Calculated properties

KRh₂As₂ (space group I4/mmm, #139) was studied in DFT (r2SCAN), where its 1D u_rms(K) at 0 K equals 0.064 Å, its 1D u_rms(Rh) at 0 K equals 0.036 Å and its 1D u_rms(As) at 0 K equals 0.040 Å. Within DFT (r2SCAN), NaB(OH)₄ (space group P2₁2₁2₁, #19) is found to have a piezoelectric stress coefficient e_33 maximized over crystal orientation of 0.35 C/m², a piezoelectric coefficient d_33 maximized over crystal orientation of 9.3 pC/N, a max. shear d coefficient of 28.9 pC/N, a magnitude of the hydrostatic piezoelectric coefficient d_h of 0.0 pC/N, a maximum longitudinal g coefficient of 172 mV m/N and a maximum thickness-mode electromechanical coupling coefficient k_t² of 3.9 %. high-temperature Ba₃Y(BO₃)₃ was studied in DFT (r2SCAN), where its vibrational free energy F_vib at T = 50 K equals 83 meV atom⁻¹, its vibrational free energy F_vib at T = 100 K equals 81 meV atom⁻¹, its vibrational free energy F_vib at T = 200 K equals 70 meV atom⁻¹, its vibrational free energy F_vib at T = 298 K equals 51 meV atom⁻¹, its vibrational free energy F_vib at T = 600 K equals -38 meV atom⁻¹ and its vibrational free energy F_vib at T = 1000 K equals -209 meV atom⁻¹. Within DFT (r2SCAN), scheelite GdVO₄ is found to have a direction-averaged coefficient of linear thermal expansion (CLTE) at 300 K of 6.8 ppm/K, an average linear CTE (300–1000 K) of 7.9 ppm/K, a coefficient of thermal expansion at 300 K in the full quasiharmonic approximation of 7.0 ppm/K, an average Gruneisen parameter at 300 K of 1.19, an isochoric temperature derivative of pressure at 300 K of 3.0 MPa/K and a zero-point volume expansion of 0.58 % of volume. In the lab, GdVO4 (I41/amd) shows a linear thermal expansion coefficient of 6.06 10⁻⁶/K (303 to 1173 K, high-temperature powder XRD).